Simulation summary

Q: What does HSE06 give for ordered BeZnS₀.₅Te₁.₅ (Pmm2) (at 1.5 GPa)?
A: The lattice constant a is 3.982 Å, the lattice constant b is 4.011 Å, the lattice constant c is 11.36 Å, the density is 5.159 g/cm³, the mean distance to the nearest neighbour is 2.411 Å and the shortest distance from Te to its first shell of neighbours is 2.424 Å.

Q: What does r²SCAN+D3(BJ) give for GeH₃BCl₅PSn (P2₁/m) (at 1 GPa)?
A: The lattice constant a is 8.139 Å, the lattice constant b is 6.818 Å, the lattice constant c is 10.30 Å, the density is 2.442 g/cm³, the mean distance to the nearest neighbour is 1.865 Å and the mean distance from the Sn site to its 4 nearest neighbours is 2.336 Å.

Task: estimate the r²SCAN+D3(BJ) result for C₇H₁₁NO₄ (P2₁) (at 1 GPa).
Answer: lattice constant a 4.496 Å, lattice constant b 14.41 Å, lattice constant c 5.336 Å, density 1.680 g/cm³, mean distance to the nearest neighbour 1.086 Å and shortest distance from N to its first shell of neighbours 1.332 Å

Task: estimate the HSE06 result for PtHfSr₂O₆ (Fm3̄m) (at 2.5 GPa).
Answer: lattice constant a 7.994 Å, density 8.384 g/cm³, mean distance to the nearest neighbour 2.150 Å, shortest distance from O to its first shell of neighbours 1.975 Å, longest distance from O to its first shell of neighbours 2.022 Å and change in volume -1.264 %

Q: What does r²SCAN+D3(BJ) give for C₉H₄Cl₃IO (P1̄) (at 6 GPa)?
A: The lattice constant a is 3.699 Å, the lattice constant b is 9.577 Å, the lattice constant c is 12.59 Å, the density is 2.829 g/cm³, the mean distance to the nearest neighbour is 1.327 Å and the shortest distance from Cl to its first shell of neighbours is 1.705 Å.
Measurements on C9H4Cl3IO (P-1) find a = 4.266, b = 10.494, c = 13.381 Å (single crystal, 296 K, single-crystal X-ray diffraction, on the paper's own axes).

Q: What does r²SCAN give for Pd₃Cu₂AuPt₂ (C2/m) (+2.4% [010] uniaxial strain)?
A: The lattice constant a is 7.682 Å, the lattice constant b is 7.986 Å, the lattice constant c is 5.395 Å, the density is 14.57 g/cm³, the mean distance to the nearest neighbour is 2.697 Å and the shortest distance from Pd to its first shell of neighbours is 2.697 Å.

Q: What does PBEsol give for CrGeAl2 (I4/mmm) (at 10 GPa)?
A: The lattice constant a is 3.650 Å, the lattice constant c is 7.931 Å, the density is 5.612 g/cm³, the mean distance to the nearest neighbour is 2.581 Å, the shortest distance from Al to its first shell of neighbours is 2.581 Å and the longest distance from Al to its first shell of neighbours is 2.695 Å.

Task: estimate the r²SCAN result for Y₂La₄C₃Se₃ (C2/m).
Answer: lattice constant a 6.841 Å, lattice constant b 11.89 Å, lattice constant c 7.269 Å, density 5.963 g/cm³, mean distance to the nearest neighbour 2.726 Å and β of the conventional cell 108.6 °

Q: What does PBEsol give for Fe7Al (I4/mmm)?
A: The lattice constant a is 3.956 Å, the lattice constant c is 11.32 Å, the density is 7.837 g/cm³, the mean distance to the nearest neighbour is 2.409 Å, the shortest distance from Fe to its first shell of neighbours is 2.390 Å and the longest distance from Fe to its first shell of neighbours is 2.948 Å.

Task: estimate the r²SCAN result for Cd₁₂V (Im3̄).
Answer: lattice constant a 8.283 Å, density 8.182 g/cm³ and mean distance to the nearest neighbour 2.987 Å

Task: estimate the r²SCAN result for Na2BaSrB2O6 (Cm).
Answer: lattice constant a 9.382 Å, lattice constant b 5.480 Å, lattice constant c 6.104 Å, density 4.184 g/cm³ and mean distance to the nearest neighbour 1.751 Å

Q: What does r²SCAN give for Ni₂ZrSb (P6₃/mmc)?
A: The lattice constant a is 4.196 Å, the lattice constant c is 8.292 Å, the density is 8.679 g/cm³ and the mean distance to the nearest neighbour is 2.597 Å.

Q: What does HSE06+D3 give for thiourea (thiocarbamide) (Pnma) (+2.4% [001] uniaxial strain)?
A: The lattice constant a is 7.369 Å, the lattice constant b is 8.533 Å, the density is 1.432 g/cm³, the mean distance to the nearest neighbour is 1.139 Å, the shortest distance from S to its first shell of neighbours is 1.705 Å and the longest distance from S to its first shell of neighbours is 1.705 Å.
In the lab, CH4N2S (Pnma) shows a = 7.657, b = 8.588, c = 5.485 Å (diffraction, on the paper's own axes).

Task: estimate the HSE06 result for Na₃Ba₃P₂Bi (P6̄2m) (at 3 GPa).
Answer: lattice constant a 7.910 Å, lattice constant c 4.723 Å, density 4.879 g/cm³, mean distance to the nearest neighbour 3.117 Å and mean distance from the P site to its 9 nearest neighbours 3.214 Å

Q: What does r²SCAN give for α-nickel sulphide (P6₃/mmc)?
A: The lattice constant a is 3.413 Å, the lattice constant c is 5.212 Å, the density is 5.733 g/cm³, the mean distance to the nearest neighbour is 2.362 Å, the shortest distance from Ni to its first shell of neighbours is 2.362 Å and the longest distance from Ni to its first shell of neighbours is 2.606 Å.
Experimentally, it has a = 9.62 Å (β, hexagonal) and a density of 5.5 g/cm³ (NiAs type).

Task: estimate the r²SCAN result for Zr₅HfN₅ (C2/m).
Answer: lattice constant a 10.25 Å, lattice constant b 4.586 Å, lattice constant c 6.454 Å, density 8.137 g/cm³, mean distance to the nearest neighbour 2.246 Å and β of the conventional cell 108.6 °

Task: estimate the HSE06 result for ordered Mg₀.₂₅Cd₀.₇₅Se₀.₂₅Te₀.₇₅ (P3m1) ((0001) in-plane biaxial strain of -2.4%).
Answer: lattice constant a 4.440 Å, lattice constant c 15.15 Å, density 5.287 g/cm³, mean distance to the nearest neighbour 2.736 Å, shortest distance from Mg to its first shell of neighbours 2.753 Å and longest distance from Mg to its first shell of neighbours 2.792 Å

Task: estimate the HSE06 result for ordered AlP₀.₄As₀.₂Sb₀.₄ (Imm2) (at 3 GPa).
Answer: lattice constant a 4.038 Å, lattice constant b 4.039 Å, lattice constant c 28.58 Å, density 3.671 g/cm³, mean distance to the nearest neighbour 2.438 Å and shortest distance from Sb to its first shell of neighbours 2.582 Å

Q: What does r²SCAN give for ordered Hg₀.₇₅Zn₀.₂₅Se (Amm2) ((100) in-plane biaxial strain of +1%)?
A: The lattice constant a is 4.225 Å, the lattice constant b is 8.658 Å, the lattice constant c is 12.29 Å, the density is 7.264 g/cm³, the mean distance to the nearest neighbour is 2.581 Å and the shortest distance from Hg to its first shell of neighbours is 2.654 Å.

Q: What does r²SCAN+D3(BJ) give for ordered TaTe₁.₇₅S₀.₂₅ (Pm) ((001) in-plane biaxial strain of +4.5%)?
A: The lattice constant a is 6.578 Å, the lattice constant b is 3.803 Å, the lattice constant c is 13.38 Å, the density is 8.295 g/cm³, the mean distance to the nearest neighbour is 2.730 Å and the shortest distance from Ta to its first shell of neighbours is 2.460 Å.

Task: estimate the r²SCAN result for CaCuO2 (Cmmm).
Answer: lattice constant a 5.392 Å, lattice constant b 11.01 Å, lattice constant c 3.149 Å, density 4.819 g/cm³, mean distance to the nearest neighbour 2.059 Å and shortest distance from Ca to its first shell of neighbours 2.423 Å

Q: What does r²SCAN give for Ag3Cu2NiIn2 (R3m) (at 5 GPa)?
A: The lattice constant a is 4.417 Å, the lattice constant c is 21.82 Å, the density is 9.988 g/cm³, the mean distance to the nearest neighbour is 2.598 Å, the shortest distance from Ag to its first shell of neighbours is 2.656 Å and the longest distance from Ag to its first shell of neighbours is 3.200 Å.

Q: What does PBEsol give for CoPu₂ (P6̄2m)?
A: The lattice constant a is 6.928 Å, the lattice constant c is 4.177 Å, the density is 15.70 g/cm³ and the mean distance to the nearest neighbour is 2.681 Å.
When it is measured, a = 7.732, c = 3.654 Å (X-ray diffraction) and the density is 14 g/cm³ (Fe2P type, X-ray).

Task: estimate the rev-vdW-DF2 result for Sn₃VSe₈ (P3̄m1).
Answer: lattice constant a 3.788 Å, lattice constant c 23.84 Å, density 5.825 g/cm³ and mean distance to the nearest neighbour 2.687 Å

Task: estimate the r²SCAN result for Ti2SiGe (C2/m) (+1% biaxial strain in the (100) plane).
Answer: lattice constant a 8.362 Å, lattice constant b 3.685 Å, lattice constant c 9.007 Å, density 5.289 g/cm³, mean distance to the nearest neighbour 2.616 Å and shortest distance from Ge to its first shell of neighbours 2.623 Å

Task: estimate the r²SCAN result for Ti2Pt3Ni3 (Pmmm).
Answer: lattice constant a 3.716 Å, lattice constant b 3.796 Å, lattice constant c 7.563 Å, density 13.34 g/cm³, mean distance to the nearest neighbour 2.617 Å and shortest distance from Pt to its first shell of neighbours 2.601 Å

Task: estimate the r²SCAN result for Cu₇Ag (P6̄m2) (at 3 GPa).
Answer: lattice constant a 4.089 Å, lattice constant c 7.289 Å, density 8.696 g/cm³, mean distance to the nearest neighbour 2.353 Å, shortest distance from Ag to its first shell of neighbours 2.361 Å and longest distance from Ag to its first shell of neighbours 2.676 Å

Task: estimate the PBEsol result for copper germanium selenide (Fdd2).
Answer: lattice constant a 7.843 Å, lattice constant b 23.54 Å, lattice constant c 11.07 Å, density 5.678 g/cm³, mean distance to the nearest neighbour 2.379 Å and shortest distance from Se to its first shell of neighbours 2.367 Å
Experimentally, Cu2GeSe3 (tetragonal) has a density of 5.63 g/cm³ (300 K).

Task: estimate the HSE06+D3 result for C₁₀H₇F₂N₃O (P1̄) (at 0.5 GPa).
Answer: lattice constant a 4.614 Å, lattice constant b 9.662 Å, lattice constant c 10.52 Å, density 1.639 g/cm³, mean distance to the nearest neighbour 1.185 Å and shortest distance from N to its first shell of neighbours 1.318 Å

Task: estimate the rev-vdW-DF2 result for HgN₆ (P2₁/c) ((100) in-plane biaxial strain of +0.75%).
Answer: lattice constant a 3.840 Å, lattice constant b 16.62 Å, lattice constant c 8.001 Å, density 3.989 g/cm³, mean distance to the nearest neighbour 1.308 Å and shortest distance from N to its first shell of neighbours 1.153 Å

Q: What does r²SCAN give for Bi₃Ba₆N₂ (I4/mmm) (-2% [110] uniaxial strain)?
A: The lattice constant a is 5.330 Å, the lattice constant c is 28.95 Å, the density is 5.974 g/cm³, the mean distance to the nearest neighbour is 2.914 Å, the shortest distance from Bi to its first shell of neighbours is 3.644 Å and the longest distance from Bi to its first shell of neighbours is 4.288 Å.

Task: estimate the HSE06 result for wurtzite-stannite Cu2CdGeS4 (Pmn21).
Answer: lattice constant a 7.736 Å, lattice constant b 6.579 Å, lattice constant c 6.316 Å, density 4.549 g/cm³, mean distance to the nearest neighbour 2.290 Å and shortest distance from S to its first shell of neighbours 2.228 Å
In the lab, Cu2CdGeS4 (Pmn21) shows a = 7.705 Å (powder X-ray diffraction, on the paper's own axes) and a density of 4.6 g/cm³ (orthorhombic, calculated from X-ray cell).